{"formula": "CSi3", "sg": "P3m1", "case": "As substituting for Si (site 6 of 6), 1 in 24", "xc": "SCAN", "density of states within about 0.4 eV of the Fermi level [states/eV per atom]": 0.164}
{"formula": "monoclinic AgCu2Sn", "sg": "No. 11", "case": "Fe-for-Cu substitution (Fe_Cu) (next to 2 Ag, 6 Cu and 4 Sn), 12.5% Fe", "xc": "LDA", "density of states within about 0.4 eV of the Fermi level [states/eV per atom]": 0.412, "spin polarisation near the Fermi level [%]": -30.78, "net spin moment of the cell [μB]": 2.163, "largest spin moment on one atom [μB]": 1.999}
{"formula": "rhombohedral Zn2SSe (11-20) surface", "sg": "No. 160", "case": "7.8 Å film", "xc": "GGA-PBE", "electron affinity [eV]": 3.6}
{"formula": "orthorhombic Al3AsSb2 (010) surface", "sg": "No. 44", "case": "6.3 Å film", "xc": "GGA-PBEsol", "remark": "doubtful: it includes the strain energy of another functional's geometry", "surface energy [J/m2]": 0.7}
{"formula": "AgInS2", "sg": "P3m1", "case": "(11-20) surface, 8.2 Å film", "xc": "GGA-PBEsol", "electron affinity [eV]": 4.8}
{"formula": "rhombohedral PbSnSeTe (11-20) surface", "sg": "No. 160", "case": "6.6 Å film", "xc": "HSE06@PBE", "calculated smallest direct gap [eV]": 0.936}
{"formula": "cubic NaH (001) surface", "sg": "No. 225", "case": "16.8 Å film", "xc": "PET-MAD-S 1.6+D3(BJ) (machine-learned potential)", "surface energy [J/m2]": 0.4}
{"formula": "zinc blende CdSe", "sg": "No. 216", "xc": "PET-MAD-S 1.6+D3(BJ) (machine-learned potential)", "bulk modulus [GPa]": 50, "expt.": "CdSe (wurtzite, P63mc): bulk modulus = 53 GPa"}